Simulation summary

BaCd2O3 (space group P-3m1) by WC => formation enthalpy -1.48 eV/atom
BaLa2O4 (space group Cmcm) by DFT (LDA) (remark: doubtful: it includes the strain energy of another functional's geometry) => formation enthalpy -3.49 eV/atom
YRhZn (space group Cmcm) by DFT-r2SCAN => formation enthalpy -0.75 eV/atom
MoCu2 (space group C2/c) by r2SCAN+rVV10 => formation enthalpy 0.31 eV/atom
MoPd3Zn2 (space group P4/mmm) by optB86b-vdW (remark: doubtful: it includes the strain energy of another functional's geometry) => formation enthalpy -0.36 eV/atom
Nb2Co2GaSb (space group I-42d) by DFT-r2SCAN => formation enthalpy -0.40 eV/atom
Y2Co2RhSi (space group C2/m) by DFT-r2SCAN => formation enthalpy -0.52 eV/atom
NiHf (space group P21/m) by AM05 => formation enthalpy -0.51 eV/atom [experiment: NiHf (Cmcm): formation enthalpy -96.6 kJ/mol (298 K, direct synthesis calorimetry)]
Be2Nb (space group P6/mmm) by MS-B86bl => formation enthalpy -0.19 eV/atom [experiment: Be2Nb (Fd-3m): formation enthalpy -14.6 kcal/mol (298 K)]
CsMgAs (space group P4/nmm) by optB88-vdW => formation enthalpy -0.78 eV/atom
HgBe3Se4 (space group P-43m) by DFT-r2SCAN => formation enthalpy -0.68 eV/atom
HfGaAs (space group P4/nmm) by PET-OMat-S (machine-learned potential) => formation enthalpy -0.56 eV/atom
Y2Ag2Te (space group P-6m2) by DFT-HSE06 => formation enthalpy -0.68 eV/atom
FePt2Hg (space group P4/mmm) by DFT-HSE06 => formation enthalpy -0.37 eV/atom
CsRbIn2Br6 (space group Cm) by PET-OMat-S+D3(BJ) (machine-learned potential) => formation enthalpy -1.45 eV/atom
AgCu (space group R-3m) by optPBE-vdW => formation enthalpy 0.12 eV/atom
Ga5AlP2As4 (space group R3) by PBEsol+D3(BJ) => formation enthalpy -0.29 eV/atom
MgCdZn2Te4 (space group P-42m) by DFT-r2SCAN => formation enthalpy -0.67 eV/atom
BaGeSb (space group P-6m2) by PET-MAD-S 1.6 (machine-learned potential) => formation enthalpy -0.69 eV/atom
Au9CdIn2 (space group P-3m1) by DFT-r2SCAN => formation enthalpy -0.13 eV/atom
ordered In0.5Ga0.5Bi (space group I-42d) by r2SCAN+SOC => formation enthalpy -0.03 eV/atom
Cs3RbAuBr3 (space group Amm2) by PET-OMat-S (machine-learned potential) => formation enthalpy -1.51 eV/atom
InBr2Cl (space group P1) by rVV10 => formation enthalpy -1.16 eV/atom
CaPd2Zn2 (space group I4/mmm) by DFT-PBEsol => formation enthalpy -0.50 eV/atom